DFT results

| Compound | Space group | experiment | Method | Volume [Å3/atom] |
|---|---|---|---|---|
| HfZrTi₂O₈ (hafnium zirconium titanium oxide) | Amm2, No. 38 | - | PBEsol | 10 |
| CdSrGeTe₄ | P4̄2m, No. 111 | - | PET-OMat-S+D3(BJ) (machine-learned potential) | 33 |
| ZrVTe₈ (zirconium vanadium telluride) | P422, No. 89 | - | PBE | 31 |
| TiCoSi₄ (titanium cobalt silicide) | Amm2, No. 38 | - | PBEsol | 13 |
| Li₃Si₂ (lithium silicide) | P4/mbm, No. 127 | - | PBE | 16 |
| beta-HgCu₂I₄ | - | volume = 32.45 Å³/atom (diffraction) | PBEsol | 32 |
| Ti₂GeSiO₈ | C2, No. 5 | - | LDA | 19 |
| Ga₂PAs | P3m1, No. 156 | - | LDA | 21 |
| Pd₂SeS₃ | Pc, No. 7 | - | PET-MAD-S 1.6 (machine-learned potential) | 21 |
| AlN (aluminum nitride) | Fm3̄m, No. 225 | AlN (P63mc): volume = 10.43 Å³/atom (diffraction) | vdW-DF2 | 9 |
| cubic NbKO₃ | - | NbKO3 (P4mm): volume = 12.98 Å³/atom (diffraction) | PBEsol | 13 |
| W₂MoSi₆ (tungsten molybdenum silicide) | C222, No. 21 | - | PBE | 14 |
| Sr-Ca-Pb compound SrCaPb₆ | P4/mmm, No. 123 | - | PBE | 31 |
| anatase-type ZrO₂ | - | ZrO2 (P21/c): volume = 11.88 Å³/atom (diffraction) | MACE-MPA-0 (machine-learned potential) | 15 |
| GeSSe | P3m1, No. 156 | - | MACE-MPA-0+D3(BJ) (machine-learned potential) | 20 |
| Zr-Al compound Zr₃Al | Pm3̄m, No. 221 | volume = 21.18 Å³/atom (diffraction) | PET-MAD-S 1.6 (machine-learned potential) | 21 |